Simulation summary

[r2SCAN] monoclinic CaIrO3F (P21/c): atomic volume = 13 Å3/atom
[r2SCAN] triclinic Ga5RuO4 (P1): largest site-resolved magnetic moment = 0.25 μB, saturation magnetisation μ_0M_s = 0.00 T, magnitude of the spin polarization at the Fermi level = 0.00 %, magnetic energy difference ΔE = E_other − EFM (lowest-energy other order) = -5 meV per magnetic atom
[r2SCAN+rVV10] monoclinic HfO(C2O4) (C2/c): mass per unit volume = 3.42 g/cc, energy above the convex hull of competing phases = 164 meV per atom, E_coh per atom = 6.61 eV per atom
[r2SCAN+rVV10] orthorhombic TcClF3 (Imm2): mass per unit volume = 4.13 g/cc, E_coh per atom = 4.13 eV per atom
[r2SCAN] ZnZrO3 (P21): calculated band gap = 1.8 eV
[r2SCAN] tetragonal Fe4CuAl5 (P4/m): ΔHf = -0.2 eV per atom
[SCAN] rhombohedral NaBiTc2O6 (R32): atomic volume = 12 Å3/atom
[r2SCAN+rVV10] tetragonal Ag2Zn3SiAs4 (I41/a): energy above the convex hull of competing phases = 198 meV per atom
[r2SCAN] orthorhombic FeSi3 (Cmmm): ΔHf = -0.1 eV per atom
[r2SCAN+rVV10] HfTiSe3 (P-31c): ΔHf = -1.4 eV per atom
[r2SCAN+rVV10] trigonal Cu2Mo2Te5 (P312): atomic volume = 24 Å3/atom
[r2SCAN+rVV10] KNaHgGe (P21/m): magnetization M = 0.0 μ_B/atom
[r2SCAN+U] orthorhombic Li2CuO2 (Immm): magnetization M = 0.0 μ_B/atom [experiment: saturation moment per atom 0.198 μB (single crystal, in a saturating field, 1.45 K, pulsed-field magnetization to 60 T)]
[r2SCAN] orthorhombic LiSm2YTe5 (Immm) (remark: 4f moments left out): magnetization M = 0.0 μ_B/atom
[r2SCAN] tetragonal Na4CaSI4 (I4/mmm): magnetization M = 0.0 μ_B/atom
[r2SCAN] orthorhombic NaOH (Pbcm): atomic volume = 9 Å3/atom [experiment: NaOH (P21/m): volume 10.98 Å³/atom (diffraction)]